We ran r²SCAN on B2 La3 N3 Ni2 (I4/mmm, no. 139) (+2.4% biaxial strain in the (001) plane) and found that its length of lattice vector a is 3.847 angstrom, its c lattice constant is 19.51 angstrom, its volumetric mass density is 6.873 g/cm^3, its ⟨dNN⟩ is 2.023 angstrom, its minimum first-shell distance around La is 2.507 angstrom and its maximum distance from La to its first-shell neighbors is 2.721 angstrom. In the lab, unstrained B2 La3 N3 Ni2 (I4/mmm) shows a = 3.73, c = 20.67 Å (diffraction). In the lab, unstrained B2 La3 N3 Ni2 (tetragonal, I4/mmm) shows a density of 6.942 g/cm³ (calculated from X-ray cell). When GaAlN2 (Cm) (-2% biaxial strain in the (100) plane) is calculated with GGA-PBEsol, the length of lattice vector a is 11.70 angstrom, the unit-cell parameter b is 3.084 angstrom, the c lattice constant is 7.308 angstrom, the volumetric mass density is 4.866 g/cm^3, the ⟨dNN⟩ is 1.888 angstrom and the minimum first-shell distance around N is 1.866 angstrom. We ran r²SCAN on Ga4As3Sb (R3m) and found that its length of lattice vector a is 4.092 angstrom, its c lattice constant is 40.13 angstrom, its volumetric mass density is 5.352 g/cm^3, its ⟨dNN⟩ is 2.474 angstrom, its minimum first-shell distance around As is 2.447 angstrom and its maximum distance from As to its first-shell neighbors is 2.491 angstrom. When sinoite (Si2N2O) (-2% uniaxial strain along [100]) is calculated with GGA-PBE, the length of lattice vector a is 8.787 angstrom, the unit-cell parameter b is 5.581 angstrom, the c lattice constant is 4.908 angstrom, the volumetric mass density is 2.765 g/cm^3, the ⟨dNN⟩ is 1.671 angstrom and the minimum first-shell distance around O is 1.631 angstrom. In the lab, Si2N2O (Cmc21) shows a = 8.872, b = 5.492, c = 4.849 Å (diffraction, on the paper's own axes). In the lab, unstrained Si2N2O (sinoite, Cmc21) shows a density of 2.84 g/cm³. We ran rev-vdW-DF2 on GaB3N3P (Pmm2) (at 2 GPa) and found that its length of lattice vector a is 2.806 angstrom, its unit-cell parameter b is 6.277 angstrom, its c lattice constant is 5.060 angstrom, its volumetric mass density is 3.263 g/cm^3, its ⟨dNN⟩ is 1.549 angstrom and its minimum first-shell distance around P is 1.778 angstrom. We ran GGA-PBEsol on low cristobalite (SiO2) (at 7.5 GPa) and found that its length of lattice vector a is 4.642 angstrom, its c lattice constant is 6.220 angstrom, its volumetric mass density is 2.978 g/cm^3, its ⟨dNN⟩ is 1.626 angstrom, its minimum first-shell distance around Si is 1.626 angstrom and its maximum distance from Si to its first-shell neighbors is 1.631 angstrom. Measurements on SiO2 (cristobalite, P41212) at ambient pressure find a density of 2.26 g/cm³ (X-ray density, phase in fly ash sintered at 1200 C, X-ray diffraction). Measurements on SiO2 (low-cristobalite, P41212) at ambient pressure find a = 4.973, c = 6.95 Å (X-ray diffraction). We ran GGA-PBEsol on ordered Sc0.25In0.75N (P3m1, no. 156) (-1.6% biaxial strain in the (0001) plane) and found that its length of lattice vector a is 3.472 angstrom, its c lattice constant is 11.35 angstrom, its volumetric mass density is 6.241 g/cm^3, its ⟨dNN⟩ is 2.115 angstrom, its minimum first-shell distance around N is 2.080 angstrom and its maximum distance from N to its first-shell neighbors is 2.161 angstrom. We ran r2SCAN+D3(BJ) on In3GaSe3S (P3m1) and found that its length of lattice vector a is 3.912 angstrom, its c lattice constant is 16.55 angstrom, its volumetric mass density is 5.170 g/cm^3, its ⟨dNN⟩ is 2.569 angstrom, its minimum first-shell distance around In is 2.534 angstrom and its maximum distance from In to its first-shell neighbors is 2.786 angstrom. When Li3Zr2Ir3B (R3m) (-0.75% uniaxial strain along [0001]) is calculated with GGA-PBEsol, the length of lattice vector a is 5.697 angstrom, the c lattice constant is 13.17 angstrom, the volumetric mass density is 10.64 g/cm^3, the ⟨dNN⟩ is 2.219 angstrom, the minimum first-shell distance around Zr is 2.600 angstrom and the maximum distance from Zr to its first-shell neighbors is 2.907 angstrom. We ran GGA-PBEsol on Ge3 Ir2 Ni2 Si1 (Pm, no. 6) (+1% biaxial strain in the (001) plane) and found that its length of lattice vector a is 5.474 angstrom, its unit-cell parameter b is 3.498 angstrom, its c lattice constant is 5.891 angstrom, its volumetric mass density is 11.01 g/cm^3, its ⟨dNN⟩ is 2.374 angstrom and its minimum first-shell distance around Ge is 2.366 angstrom. We ran GGA-PBEsol on YScNb2O8 (P2) (+0.75% biaxial strain in the (001) plane) and found that its length of lattice vector a is 5.044 angstrom, its unit-cell parameter b is 5.438 angstrom, its c lattice constant is 5.133 angstrom, its volumetric mass density is 5.299 g/cm^3, its ⟨dNN⟩ is 1.952 angstrom and its minimum first-shell distance around Y is 2.215 angstrom. We ran GGA-PBE on ordered GaAs0.6Sb0.4 (Cm, no. 8) (-2.25% biaxial strain in the (001) plane) and found that its length of lattice vector a is 13.61 angstrom, its unit-cell parameter b is 4.113 angstrom, its c lattice constant is 10.33 angstrom, its volumetric mass density is 5.317 g/cm^3, its ⟨dNN⟩ is 2.513 angstrom and its minimum first-shell distance around As is 2.475 angstrom. We ran GGA-PBEsol on rhombohedral KNbO3 (R3m, no. 160) and found that its length of lattice vector a is 5.651 angstrom, its c lattice constant is 6.948 angstrom and its volumetric mass density is 4.666 g/cm^3. Measurements on KNbO3 (Amm2) find a density of 4.59 g/cm³ (298 K). We ran r²SCAN on Ti3Ta5C4 (P3m1) (-2% biaxial strain in the (0001) plane) and found that its length of lattice vector a is 3.009 angstrom, its c lattice constant is 19.98 angstrom, its volumetric mass density is 11.62 g/cm^3, its ⟨dNN⟩ is 2.276 angstrom, its minimum first-shell distance around Ta is 2.140 angstrom and its maximum distance from Ta to its first-shell neighbors is 3.023 angstrom. We ran GGA-PBEsol on ZrPtNi2Si4 (Pm) and found that its length of lattice vector a is 5.015 angstrom, its unit-cell parameter b is 3.553 angstrom, its c lattice constant is 6.297 angstrom, its volumetric mass density is 7.655 g/cm^3, its ⟨dNN⟩ is 2.350 angstrom and its β angle of the conventional unit cell is 93.90 deg. We ran GGA-PBE on chalcopyrite AgAlTe2 (+0.75% biaxial strain in the (001) plane) and found that its length of lattice vector a is 6.457 angstrom, its c lattice constant is 12.12 angstrom, its volumetric mass density is 5.126 g/cm^3, its ⟨dNN⟩ is 2.703 angstrom, its minimum first-shell distance around Te is 2.664 angstrom and its maximum distance from Te to its first-shell neighbors is 2.821 angstrom. In the lab, unstrained AgAlTe2 (chalcopyrite, I-42d) shows a = 6.309, c = 11.85 Å (298 K). When C1 N5 Nb5 Zr1 (P3m1, no. 156) (+1% uniaxial strain along [11-20]) is calculated with r²SCAN, the length of lattice vector a is 3.021 angstrom, the c lattice constant is 16.64 angstrom, the volumetric mass density is 8.003 g/cm^3, the ⟨dNN⟩ is 2.201 angstrom, the minimum first-shell distance around Nb is 2.159 angstrom and the maximum distance from Nb to its first-shell neighbors is 2.290 angstrom. When Ti3AlC2 (P63/mmc) is calculated with GGA-PBEsol, the length of lattice vector a is 3.053 angstrom, the c lattice constant is 18.51 angstrom, the volumetric mass density is 4.327 g/cm^3 and the ⟨dNN⟩ is 2.218 angstrom. As measured, Ti3AlC2 (P63/mmc) has a = 3.072 Å (hexagonal MAX phase (312), synchrotron powder XRD) and a density of 4.21 g/cm³. When Co3 Er2 Tc1 (P6_3/mmc, no. 194) is calculated with GGA-PBE, the length of lattice vector a is 5.160 angstrom and the c lattice constant is 8.100 angstrom. When cubic perovskite PbHfO3 (at 6 GPa) is calculated with GGA-PBEsol, the length of lattice vector a is 4.082 angstrom, the volumetric mass density is 10.59 g/cm^3, the ⟨dNN⟩ is 2.210 angstrom, the minimum first-shell distance around O is 2.041 angstrom, the maximum distance from O to its first-shell neighbors is 2.041 angstrom and the volume strain εV is -3.065 %. When Cu5 In1 (P-6m2, no. 187) is calculated with GGA-PBEsol, the length of lattice vector a is 2.737 angstrom, the c lattice constant is 12.37 angstrom, the volumetric mass density is 8.945 g/cm^3 and the ⟨dNN⟩ is 2.538 angstrom. We ran r²SCAN on antiperovskite Ca3PbO (Pm-3m) and found that its length of lattice vector a is 4.846 angstrom, its volumetric mass density is 5.011 g/cm^3 and its ⟨dNN⟩ is 2.624 angstrom. Experimentally, it has a = 4.847 Å (diffraction). We ran GGA-PBE on cubic CaVO3 (Pm-3m, no. 221) and found that its length of lattice vector a is 3.804 angstrom, its volumetric mass density is 4.194 g/cm^3, its ⟨dNN⟩ is 2.060 angstrom, its minimum first-shell distance around V is 1.902 angstrom and its maximum distance from V to its first-shell neighbors is 1.902 angstrom. When it is measured, a = 3.76 Å (cubic perovskite). When CaVO3 (perovskite type, Pnma) is measured, the density is 4.291 g/cm³ (X-ray cell volume). When C5 Pb1 Si4 (R3m, no. 160) (+2.4% biaxial strain in the (0001) plane) is calculated with GGA-PBE, the length of lattice vector a is 3.290 angstrom, the c lattice constant is 39.79 angstrom, the volumetric mass density is 5.069 g/cm^3, the ⟨dNN⟩ is 1.923 angstrom, the minimum first-shell distance around Si is 1.849 angstrom and the maximum distance from Si to its first-shell neighbors is 1.994 angstrom. When ordered CdS0.8Se0.2 (Imm2, no. 44) is calculated with GGA-PBEsol, the length of lattice vector a is 4.160 angstrom, the unit-cell parameter b is 20.81 angstrom, the c lattice constant is 5.879 angstrom, the volumetric mass density is 5.019 g/cm^3, the ⟨dNN⟩ is 2.534 angstrom and the minimum first-shell distance around Se is 2.618 angstrom. We ran GGA-PBEsol on alpha-cristobalite-like CO2 (-1.2% biaxial strain in the (001) plane) and found that its length of lattice vector a is 3.980 angstrom, its c lattice constant is 5.636 angstrom, its volumetric mass density is 3.274 g/cm^3, its ⟨dNN⟩ is 1.376 angstrom, its minimum first-shell distance around O is 1.376 angstrom and its maximum distance from O to its first-shell neighbors is 1.409 angstrom. As measured, unstrained CO2 (dry ice, Pa-3) has a density of 1560 kg/m³. When Mn1 Se2 Zn1 (P3m1, no. 156) is calculated with GGA-PBEsol, the length of lattice vector a is 4.042 angstrom, the c lattice constant is 6.642 angstrom, the volumetric mass density is 4.918 g/cm^3, the ⟨dNN⟩ is 2.462 angstrom, the minimum first-shell distance around Se is 2.442 angstrom and the maximum distance from Se to its first-shell neighbors is 2.502 angstrom. Measurements on Zn0.5Mn0.5Se (alloy, wurtzite, P63mc) find a density of 4.7869 g/cm³ (X-ray density, X-ray diffraction). When Mg3Cd3S4Se2 (Cm) is calculated with GGA-PBEsol, the length of lattice vector a is 12.63 angstrom, the unit-cell parameter b is 3.809 angstrom, the c lattice constant is 10.78 angstrom, the volumetric mass density is 4.926 g/cm^3, the ⟨dNN⟩ is 2.643 angstrom and the β angle of the conventional unit cell is 115.2 deg. When ordered InSb0.25P0.75 (P-43m, no. 215) is calculated with DFT-LDA, the length of lattice vector a is 5.991 angstrom, the volumetric mass density is 5.203 g/cm^3, the ⟨dNN⟩ is 2.576 angstrom, the minimum first-shell distance around Sb is 2.719 angstrom and the maximum distance from Sb to its first-shell neighbors is 2.719 angstrom. When O6 Pb1 Sr1 Zr2 (Pmm2, no. 25) is calculated with GGA-PBEsol, the length of lattice vector a is 4.113 angstrom, the unit-cell parameter b is 8.260 angstrom, the c lattice constant is 4.215 angstrom, the volumetric mass density is 6.648 g/cm^3, the ⟨dNN⟩ is 2.145 angstrom and the minimum first-shell distance around O is 1.992 angstrom. When Ti2VO5 (Cmcm) is calculated with PBE+U, the length of lattice vector a is 3.793 angstrom, the unit-cell parameter b is 9.891 angstrom and the c lattice constant is 10.20 angstrom. When purple plague (AuAl2) (Fm-3m) is calculated with GGA-PBEsol, the length of lattice vector a is 6.000 angstrom, the volumetric mass density is 7.715 g/cm^3, the ⟨dNN⟩ is 2.598 angstrom, the minimum first-shell distance around Au is 2.598 angstrom and the maximum distance from Au to its first-shell neighbors is 2.598 angstrom. In the lab, AuAl2 (Fm-3m) shows a = 5.997 Å (cF12) and a density of 7.5 g/cm³ (C1).